{"formula": "lacunar spinel AlV4S8", "sg": "F-43m, cubic", "xc": "vdW-DF-cx", "volume per atom [Å³/atom]": 16.7}
{"formula": "Na2In2GeS6", "sg": "Cc, monoclinic", "xc": "revPBE+D3", "volume per atom [Å³/atom]": 24.2, "experimental value": "volume = 25.07 Å³/atom (293 K, diffraction)"}